Computed values

tetragonal lithium lutetium fluoride was studied in rVV10, where its formation energy equals -3.86 eV/atom.
Within MS2, AlMnCu₂ Heusler alloy is found to have a formation energy of -0.19 eV/atom.
Within DFT-r2SCAN, Cu2MnIn (Fm-3m) is found to have a formation energy of -0.06 eV/atom.
Experiment gives Ni2P (P-62m) a formation enthalpy of -184.9 kJ/mol, or -0.6388 eV/atom (hexagonal, 298 K). Ni2P (P-62m) was studied in r²SCAN+rVV10, where its formation energy equals -0.51 eV/atom.
Experiment gives CaZrO3 (Pnma) a formation enthalpy of -1776 kJ/mol (powder, 298.15 K, hydrofluoric acid solution calorimetry). Within r²SCAN0, cubic calcium zirconate (#221) is found to have a formation energy of -3.45 eV/atom.
Within PBE0, YbIn3 (Pm-3m) is found to have a formation energy of -0.38 eV/atom.
Sn₂BaS₅ (#56) was studied in r²SCAN+D4, where its formation energy equals -1.04 eV/atom.
Experimentally, Mn3Si (Fm-3m) has a formation enthalpy of -137 kJ/mol (298 K). Mn3Si (Fm-3m) was studied in r²SCAN+D3, where its formation energy equals -0.26 eV/atom.
VCuRb₂S₄ (#70) was studied in DFT-r2SCAN, where its formation energy equals -1.22 eV/atom.
garnet-type Al₂Co₃Si₃O₁₂ was studied in r²SCANh, where its formation energy equals -2.64 eV/atom.
When Pb3Y5 (P63/mcm) is measured, the formation enthalpy is -519 kJ/mol (give or take 0.037, by direct synthesis calorimetry). Within HSEsol, Pb₃Y₅ (#193) is found to have a formation energy of -0.79 eV/atom.
Within r²SCAN+rVV10, corrected for spin-orbit coupling, tetragonal scheelite bismuth vanadate (#88) is found to have a formation energy of -2.08 eV/atom.